First-principles data

Cd2Pb2SeS3 (C2); HISS; theoretical minimum vertical band gap 2.207 eV; harmonic average of the effective mass of holes over crystal directions 0.354 m0
OSeY (Cmce); ωB97X; theoretical minimum vertical band gap 6.938 eV
lithium thallium aluminum selenide Li2TlAlSe4 (I-4), -3% (001) biaxial strain; MS2; theoretical minimum vertical band gap 1.897 eV
LaNbO4 (Cmc21); DFT-PBEsol; theoretical minimum vertical band gap 3.134 eV; vs experimental value: LaNbO4 (C2/c): optical gap 4.35 eV (from a fit that allows for excitons, at an unstated temperature, by diffuse reflectance, on a powder)